Within BLYP, trigonal Cr2FeIr9 in No. 164 is found to have a magnetization M of 0.41 μB/atom.

Within LDA, rhombohedral Al3B2As5 in No. 160 is found to have an E_form of -0.06 eV per atom.

Within HSE, Heusler TiPd2In is found to have a density of states N(E) averaged over approximately E_F ± 0.2 eV of 0.630 states/eV per atom and an average v_F of 4.404 10⁵ m/s.

Within r²SCAN, hexagonal vanadium monoselenide in No. 194 (ε_biax = -2.4% in the (0001) plane, all other strains zero) (remark: not the ground state) is found to have an average nearest-neighbor distance ⟨d_NN⟩ of 2.638 Å, a minimum first-shell coordination distance d_min of V of 2.638 Å and a maximum distance from V to its first-shell neighbors of 3.099 Å.

tetragonal InGaTe2 in No. 123 (at 3 GPa) was studied in AM05 (remark: doubtful), where its average v_F equals 8.175 10⁵ m/s.

Within GGA-PBEsol, hexagonal RbCdP in No. 187 is found to have a V/N of 29.4 Å3/atom.

hexagonal GaB2 in No. 191 was studied in vdW-DF3-opt1 (remark: without LO-TO splitting), where its maximum zone-center phonon frequency (no LO-TO splitting) equals 882 cm-1.

Within AM05, YZrN2 in C2/m is found to have a density of states N(E) averaged over approximately E_F ± 0.4 eV of 0.248 states/eV per atom.

Within r²SCAN, TaRuNiCu in Pmmm (-2.4% biaxial strain in the (001) plane) is found to have a maximum distance from Cu to its first-shell neighbors of 2.748 Å and an ε_zz (z normal to the (001) plane) of 2.313 %.

Within r²SCAN, Al2SSe2 in I41md is found to have a static k value of 6.5.

orthorhombic GaAl2P3 in No. 44 (+1% isotropic strain within the (001) plane) was studied in r²SCAN, where its V/N equals 20.6 Å3/atom.

Within optPBE-vdW, ZrTi in P-6m2 (3 + 3 superlattice) is found to have a V/N of 20.4 Å3/atom.

Within r²SCAN, chalcopyrite copper gallium diselenide in No. 122 is found to have a lowest ω_opt(Γ) (< 0 if imaginary) of 65.49 cm-1, an average lattice thermal conductivity at 300 K of 8.327 W/m-K, a phonon thermal conductivity κ_ph in the plane normal to c at 300 K of 8.158 W/m-K, a lattice contribution to the c-axis thermal conductivity at 300 K of 8.665 W/m-K and an average lattice thermal conductivity of the isotopically pure crystal at 300 K of 8.401 W/m-K.

Within r²SCAN, monoclinic Zn2SnSe3S in No. 8 is found to have a m_h* (harmonic average over directions) of 0.376 mₑ, a frequency of the highest optical mode at Γ in the computed cell of 327.2 cm-1 and an E_mix (ref. Zn2SnSe4 and Zn2SnS4, both I-42m) of 3.045 meV atom⁻¹.

B19 WIr was studied in r²SCAN, where its unit-cell parameter a equals 4.457 Å, its lattice parameter b equals 2.766 Å, its unit cell dimension c equals 4.826 Å, its theoretical density equals 20.99 g/cm^3, its average nearest-neighbor distance ⟨d_NN⟩ equals 2.721 Å and its minimum first-shell coordination distance d_min of W equals 2.721 Å. In the lab, it shows a = 4.452, b = 2.76, c = 4.811 Å (diffraction, on the paper's own axes).

rhombohedral In4NPAs2 in No. 160 was studied in LDA, where its V/N equals 23.6 Å3/atom.